DFT results

Formula; Space group; Case; Method; Result; lab value
Ga2Al4PAs5; P3m1; -; HSE06@PBE; "calculated widest gap near the Fermi level 1.909 eV; calculated gap between filled and empty levels 1.909 eV"; -
HfTiO4; Pmc21; neutral Ti-on-Hf antisite, 24-atom cell; PBEsol; "calculated widest gap near the Fermi level 2.670 eV; calculated gap between filled and empty levels 2.670 eV"; HfTiO4 (orthorhombic, Pbcn): optical gap 3.42 eV (film, as deposited, indirect allowed transition, XPS Hf:Ti 0.48:0.52, optical absorption)
Al2Ga4P3As3; P1; -; HSE06@PBE; "calculated widest gap near the Fermi level 2.179 eV; calculated gap between filled and empty levels 2.179 eV"; -
In2AlPAs2; Cm; neutral antisite As on the In sublattice, 30-atom cell; PBE0@PBE; "calculated widest gap near the Fermi level 1.783 eV; calculated gap between filled and empty levels 1.783 eV"; -
WO3 (tungsten(VI) oxide); P-421m; -; mBJ; "calculated widest gap near the Fermi level 2.216 eV; calculated gap between filled and empty levels 2.216 eV"; WO3 (phase not stated): band gap 2.8 eV (indirect, approximate)
InAlPAs; Pmm2; -; optB88-vdW; "calculated widest gap near the Fermi level 1.204 eV; calculated gap between filled and empty levels 1.204 eV"; -
SrTiO3 (STO); Pm; Bi on the Ti site, 1 in 6; HSE03; "calculated widest gap near the Fermi level 1.310 eV; calculated gap between filled and empty levels 0.688 eV; net spin moment of the cell 1 μB; largest spin moment on one atom 0.150 μB"; undoped SrTiO3 (Pm-3m): band gap 3.24 eV (powder, diffuse reflectance)
MgZnO2; R-3m; -; HSE06@PBE; "calculated widest gap near the Fermi level 4.174 eV; calculated gap between filled and empty levels 4.174 eV"; Mg0.5Zn0.5O (alloy): band gap 4.5 eV (film)
In2SeS; -; Sb on the Se site in a sheet, 11.1% Sb; HSEsol; "calculated widest gap near the Fermi level 1.284 eV; net spin moment of the cell 1 μB; largest spin moment on one atom 0.260 μB"; -
Ba2LaTaO6; R-3; neutral Li interstitial, 30-atom cell; PBE; "calculated widest gap near the Fermi level 3.773 eV; calculated gap between filled and empty levels 0.000 eV"; -
MgZn7O8; Pm; -; PBEsol0; "calculated widest gap near the Fermi level 3.280 eV; calculated gap between filled and empty levels 3.280 eV"; -
GeSi7; Pm; neutral antisite Ge on the Si sublattice (site 1 of 7), 32-atom cell; GFN1-xTB (tight binding); "calculated widest gap near the Fermi level 0.300 eV; calculated gap between filled and empty levels 0.300 eV"; -